DFT results

[r2SCAN+rVV10] S5Ta (space group Cmcm): volume per atom = 21.1 Å³/atom
[r2SCAN+U+rVV10] antipovite (Cu5O10P2): mass per unit volume = 4.89 g/cc, formation energy with respect to competing phases = 13 meV/atom
[DD-RSH-CAM with spin-orbit coupling] Cd2SSe (space group Pna2_1): computed band gap = 2.32 eV
[DFT (r2SCAN)] B2BaHfO6 (space group R-3c): bulk modulus K = 100 GPa
[RPBE] eta-Hf3N2, compare: mixture: Eg (RPBE) = 0.00 eV
[r2SCAN+rVV10] Ag7Ga5 (space group C2/m): enthalpy of formation = 0.02 eV per atom
[G0W0 with spin-orbit coupling] In2Mg3Se6 (space group R-3m): computed band gap = 1.97 eV
[DFT (r2SCAN)] Au3CaLi2 (10-14) surface (space group P6_3/mmc): surface energy σ = 0.75 J/m²
[DFT (r2SCAN)] FeMn2Pb3 (001) surface (space group Cmmm): surface energy σ = 0.69 J/m²
[DFT (r2SCAN)] Ta2ReTc (space group Fm-3m): magnetization M = 0.00 Bohr magnetons per atom
[hybrid DFT (HSE06)] CoLa4O8 (space group Cmmm): computed band gap = 2.55 eV
[DFT (r2SCAN)] Al6Fe (space group Cmcm): volume per atom = 14.6 Å³/atom
[DFT (r2SCAN)] ZrCrSi (space group Pnma), (112) surface: surface energy σ = 2.02 J/m²
[DFT (r2SCAN)] LiO8Sb3 (space group P2_1/c): volume per atom = 11.3 Å³/atom [lab value: volume 11.20 Å³/atom (diffraction)]
[r2SCAN0] Ba23O32ScSr8 (space group P4/mmm): mass per unit volume = 5.83 g/cc, formation energy with respect to competing phases = 65 meV/atom
[hybrid DFT (HSE06)] Ag2In2GeSe6 (space group Cc): computed band gap = 1.36 eV [lab value: optical gap 1.59 eV (single crystal, 200 K)]
[hybrid DFT (HSE06)] La11LuGa20O48 (space group F222): enthalpy of formation = -2.61 eV per atom
[hybrid DFT (HSE06)] BaNa2S4Sn (space group I-42m): computed band gap = 3.63 eV [lab value: BaNa2S4Sn (tetragonal, I-42d): band gap 3.27 eV (single crystal)]
[DFT (r2SCAN)] Co3Mn5 (space group P4/mmm): mass per unit volume = 7.65 g/cc, formation energy with respect to competing phases = 27 meV/atom, cohesion energy = 3.98 eV per atom, Fermi-level density of states = 0.55 per eV per atom
[DFT (r2SCAN)] Pt3Sr2 (space group Cmce): elastic shear modulus = 35 GPa, modulus of elasticity = 92 GPa
[the study of adsorption in HSE06 (starting from r2SCAN+rVV10's structures)] BiCuP2Se6 (0001) surface (space group R-3): H adsorption energy (HSE06) = 1.17 eV
[DFT (r2SCAN)] Pr3SnC (space group Pm-3m) (remark: 4f moments left out): magnetization M = 0.00 Bohr magnetons per atom
[r2SCANh] Sr16Rh8Ta7NbO48 (space group I4/m): magnetization M = 0.00 Bohr magnetons per atom
[DFT (r2SCAN)] CoSn2 (332) surface (space group I4/mcm): WF = 4.42 eV